Computed values

compound & symmetry & case & functional & result & experimental value \\
\hline
Ti$_4$GaAlN$_2$ & P$\bar{6}$m2 & - & r2SCAN & crystal density 5.06 g/cm³; decomposition energy (negative if stable) 0 meV/atom; cohesive energy of the solid 5.64 eV atom⁻¹; DOS at E$_F$ 0.44 per eV per atom & - \\
Cu$_2$SiS$_3$ & Cc & - & B3LYP & calculated band gap 2.6 eV & band gap = 2.56 eV (powder) \\
La8Cu7AsO24 & Pm-3m & - & r²SCAN+U & formation enthalpy -2.3 eV atom⁻¹ & - \\
CuGaTeS & Cc & - & r2SCAN & V/N 23 A^3/atom & - \\
Y3Si6N11 & P4bm & - & HSE06 & calculated band gap 4.3 eV & - \\
Au$_2$RhIn & P4/mmm & - & r2SCAN & formation enthalpy -0.2 eV atom⁻¹ & - \\
α-Cd$_3$TeO$_6$ & - & - & r²SCAN+rVV10 & crystal density 7.51 g/cm³; decomposition energy (negative if stable) -55 meV/atom; cohesive energy of the solid 3.73 eV atom⁻¹ & - \\
Cu2HgSnTe2S2 & C2, No. 5 & - & r²SCAN+rVV10 & shear modulus μ 22 GPa; E-modulus 58 GPa & - \\
Zn5In2S8 & I-4m2 & (100) surface & r2SCAN & specific surface energy 0.5 J m⁻² & - \\
SrCaBe$_4$N$_4$ & P$\bar{3}$m1 & - & r2SCAN & formation enthalpy -1.1 eV atom⁻¹ & - \\
CdAlSbTe & Pmn2$_1$ & - & r²SCAN+rVV10 & crystal density 5.11 g/cm³; decomposition energy (negative if stable) 6 meV/atom; cohesive energy of the solid 2.96 eV atom⁻¹ & - \\
Sr$_3$MgV$_{12}$O$_{32}$ & C2/m & - & r²SCAN+U & crystal density 3.61 g/cm³; decomposition energy (negative if stable) 28 meV/atom & - \\
SrCaSn & Pnma & - & r²SCAN+rVV10 & shear modulus μ 22 GPa; E-modulus 54 GPa & - \\
YHfSn & I4/mmm & - & r2SCAN & calculated band gap 0.0 eV & - \\
sigma-V$_2$Co & - & - & r2SCAN & crystal density 7.38 g/cm³; decomposition energy (negative if stable) 27 meV/atom; cohesive energy of the solid 4.82 eV atom⁻¹; DOS at E$_F$ 0.95 per eV per atom & - \\
YCu$_2$P$_2$(0001) surface & P$\bar{3}$m1 & slab: large & RPBE & RPBE ΔE$_{ads}$(*H) -0.018 eV & - \\